pyrite-type IrO2, As atom occupying an O lattice site, 1 of 16 replaced; SevenNet-0 (machine-learned potential); ΔE_sub: 3.90 eV
rutile O2Sn [P42/mnm]; PBEsol; V/N: 12.2 Å3/atom; vs observed: volume 11.91 Å³/atom (diffraction)
CIn2OY6 [Fm-3m], S atom occupying an O lattice site, 1 of 4 replaced; r2SCAN+D3(BJ)-ATM; ΔE_sub: 2.95 eV
Zr2PtSi2 [P4/mbm]; PBEsol; ΔHf: -1.10 eV/atom
GaF3 (gallium fluoride) [R-3c], (10-10)-oriented surface, 7.2 Å thick; r2SCAN; valence band maximum below the vacuum level: 10.10 eV
Hf4ZnN2 (hafnium zinc nitride) [P21/m], neutral H interstitial defect, 28-site supercell; r2SCAN; electronic DOS in a window of about ±0.4 eV centered on the Fermi energy: 0.288 states/eV per atom
Sr-La-Cu compound SrLa2Cu6, slab model of the (10-10) surface, thickness ≈ 13 Å, indexed as {11-20} in the underlying hexagonal cell, Li substituted for the outermost Cu; PBEsol; ⟨dNN⟩: 2.704 Å; thickness between the outermost atoms: 12.51 Å; nearest-neighbour distance from a substitution site to the rest of the slab: 3.269 Å
Mo2PtC (molybdenum platinum carbide) [P-3m1], N atom occupying a C lattice site, 1 of 9 replaced; SevenNet-l3i5 (machine-learned potential); ΔE_sub: -0.39 eV
Nb3Br8 [P-3m1]; MGGAC; calculated Eg: 0.00 eV; vs observed: Nb3Br8 (layer-dimerized low-temperature phase, R-3m): optical gap 0.37 eV (single crystal, FTIR transmission spectroscopy)
InNbO4 [P2/c], (001) surface, 10.3 Å film; r2SCAN (remark: doubtful: it includes the strain energy of another functional's geometry); γ_surf: 1.37 J/m^2
Fe-Al compound FeAl2 [Fd-3m], neutral Al-site vacancy (12-fold site), 24-site supercell; r2SCAN; electronic DOS in a window of about ±0.4 eV centered on the Fermi energy: 0.672 states/eV per atom
Cd2MgSTe2 [Cm]; PBEsol+D3(BJ) (remark: doubtful); reciprocal of the direction-averaged inverse hole effective mass: 0.268 m_0
C2Hf4N3Zr [C2/m], (100)-oriented surface, 18.6 Å thick; HSE06 (remark: doubtful: it includes the strain energy of another functional's geometry); γ_surf: 2.92 J/m^2
Mn-Fe-Ni compound MnFe2Ni3 [P4/mmm]; HSE12s; electronic DOS in a window of about ±0.4 eV centered on the Fermi energy: 0.406 states/eV per atom; spin polarization near the Fermi level: -57.53 %; largest local spin magnetic moment μ_spin: 3.992 Bohr magnetons
W4Pt5Cu [P4/mmm], (110) surface, 7.7 Å film; HISS; electronic DOS in a window of about ±0.2 eV centered on the Fermi energy: 0.485 states/eV per atom
ordered CdS0.75Te0.25 [Cm], (010)-oriented surface, 6.4 Å thick; vdW-DF3-opt1 (remark: doubtful: it includes the strain energy of another functional's geometry); γ_surf: 0.41 J/m^2
YRu4As6P6 [R-3]; r2SCAN; V/N: 16.7 Å3/atom
Cd2HgS3 (cadmium mercury sulfide) [P1], Bi atom occupying a Cd lattice site (site 2 of 3), 1 of 12 replaced; PET-OMat-S (machine-learned potential); ΔE_sub: 1.29 eV
GaBNP, Ge substituting for Ga in a sheet, 1 in 8; HSE06 (remark: doubtful: it includes the strain energy of another functional's geometry); ΔE_sub: 2.03 eV
ordered Cs0.5Na0.5Mg0.75Cd0.25Sb [Cm]; PBEsol; ΔHf: -0.46 eV/atom
Sc-Ag-Zn compound ScAgZn2 [F-43m], (110)-oriented surface, 11.3 Å thick; PBEsol; vacuum work function: 4.05 eV
ordered InAs0.375Sb0.625 [P-1]; MVS; electronic DOS in a window of about ±0.4 eV centered on the Fermi energy: 0.430 states/eV per atom
HfCo6Si6 [P6/mmm]; r2SCAN; a-axis length: 4.849 Å; unit cell dimension c: 7.470 Å; density ρ: 7.650 g/cc; ⟨dNN⟩: 2.350 Å; minimum distance between any two atoms: 2.329 Å
ScPtAg [P4/nmm], (001) surface, 8.7 Å film; TM; calculated Eg: 0.00 eV
La2PTe [R-3m], I atom occupying a Te lattice site, 1 of 7 replaced; r2SCAN; a-axis length: 4.367 Å; unit cell dimension c: 22.48 Å; mean distance between the dopant and its 6 nearest neighbours: 3.376 Å; relative variation of the volume per atom: 0.172 %
GeNi5S2 [I4/mmm], Br atom occupying a S lattice site, 1 of 8 replaced; r2SCAN+rVV10; a-axis length: 3.553 Å; unit cell dimension c: 17.33 Å; mean distance between the dopant and its 4 nearest neighbours: 2.416 Å
Mg2C3 (magnesium carbide) [C2/m], N atom occupying a C lattice site (5-fold site), 1 of 36 replaced; LDA (remark: doubtful: it includes the strain energy of another functional's geometry); ΔE_sub: -0.95 eV
Zr-Pd-Ag compound Zr4PdAg [P4/mmm]; r2SCAN+D3(BJ); electronic DOS in a window of about ±0.4 eV centered on the Fermi energy: 0.576 states/eV per atom
okayamalite (B2Ca2O7Si), Bi atom occupying a Ca lattice site, 1 of 8 replaced; HSE06; calculated largest spacing between adjacent energy levels near the Fermi level: 3.770 eV; calculated occupied-unoccupied gap: 1.842 eV; net spin magnetisation per cell: 1 Bohr magnetons
AlCo3Ga2Mn3Ta3 [Imm2]; PBEsol; incompressibility: 232 GPa
ZrMoGe (zirconium molybdenum germanide) [Pnma], (001)-oriented surface, 8.3 Å thick; PBEsol; vacuum work function: 4.24 eV
CGa4N3Zr8 [P-3m1], neutral Ga antisite on the Zr site (site 3 of 4), 48 atoms per supercell, pure elements as reference; r2SCAN; formation enthalpy: 3.00 eV